DFT results

La3B2N4 (space group Immm) by r2SCAN+rVV10 → cell volume per atom 14.1 Å^3/atom
NaSbTe2 (space group R-3m) by HSE06+D3 → cell volume per atom 29.1 Å^3/atom
trigonal Bi2Ge2Te5 by rev-vdW-DF2 → cell volume per atom 31.3 Å^3/atom
HgIn4As4Se (space group R3m) by hybrid DFT (HSE06) → cell volume per atom 28.7 Å^3/atom
As7Rh12Sr2 (space group P-6) by DFT (r2SCAN) → cell volume per atom 16.1 Å^3/atom
Be2CuGaS4 (space group I-42m) by hybrid DFT (HSE06) → cell volume per atom 16.5 Å^3/atom
A15 niobium-tin (space group Pm-3n) by DFT (r2SCAN) → cell volume per atom 18.7 Å^3/atom [experimental value: volume 18.33 Å³/atom (diffraction)]
Cs2CoO3 (space group Cmce) by r2SCAN+U → cell volume per atom 21.7 Å^3/atom
HfZr3 (space group P63/mmc) by DFT-PBEsol → cell volume per atom 22.3 Å^3/atom
O8Ru3Ti (space group Immm) by DFT (r2SCAN) → cell volume per atom 10.6 Å^3/atom
Se4Sn3Sr (space group Cmmm) by DFT (r2SCAN) → cell volume per atom 28.4 Å^3/atom
Ga4Sn3Sr11 (space group Fm-3m) by DFT-PBEsol → cell volume per atom 34.1 Å^3/atom
marcasite-type ruthenium diarsenide (space group Pnnm) by DFT (r2SCAN) → cell volume per atom 16.9 Å^3/atom [experimental value: volume 16.61 Å³/atom (diffraction)]
As2Mn2O9Ra (space group C2) by r2SCAN+U → cell volume per atom 15.0 Å^3/atom
O7W2Y2 (space group C2/m) by r2SCAN+U → cell volume per atom 12.4 Å^3/atom
GaLuO4Zn (space group P2/m) by r2SCANh → cell volume per atom 11.9 Å^3/atom
BiOS (space group Cmce) by r2SCAN+rVV10 → cell volume per atom 18.1 Å^3/atom
chalcopyrite cadmium germanium phosphide by HSE06+D3 → cell volume per atom 21.6 Å^3/atom [experimental value: volume 22.15 Å³/atom (diffraction)]
Cd3NaO4 (space group Cmmm) by DFT (r2SCAN) → cell volume per atom 12.7 Å^3/atom
Hf4SiN3 (space group P63/mmc) by DFT-PBEsol → cell volume per atom 13.0 Å^3/atom
N3YZr2 (space group P-3m1) by DFT (r2SCAN) → cell volume per atom 12.8 Å^3/atom
Sr2ZnAl3 (space group Cm) by DFT (r2SCAN) → cell volume per atom 24.6 Å^3/atom
Ca2PRh3 (space group R-3m) by DFT (r2SCAN) → cell volume per atom 16.7 Å^3/atom
Bi5MnNd3 (space group P63/mcm) by DFT-PBEsol → cell volume per atom 27.7 Å^3/atom [experimental value: volume 28.09 Å³/atom (193 K, diffraction)]
BaO10Si3Y2 (space group P21/m) by PBE0 → cell volume per atom 13.6 Å^3/atom [experimental value: volume 13.51 Å³/atom (293 K, diffraction)]
Ag2ZnGeS4 (space group Pc) by hybrid DFT (HSE06) → cell volume per atom 21.9 Å^3/atom
Ga4Ho3 (space group Immm) by r2SCAN+rVV10 → cell volume per atom 21.8 Å^3/atom
Cd2InLiTe4 (space group I-42m) by HSE06+D3 → cell volume per atom 32.1 Å^3/atom
PbS2Tl2 (space group P-3m1) by DFT (r2SCAN) → cell volume per atom 29.8 Å^3/atom
In2Se4Sr (space group Fddd) by r2SCANh → cell volume per atom 29.7 Å^3/atom
CoGeY (space group Pnma) by DFT (r2SCAN) → cell volume per atom 17.9 Å^3/atom
Cs2GeTe4 (space group Pnma) by HSE06+D3 → cell volume per atom 37.1 Å^3/atom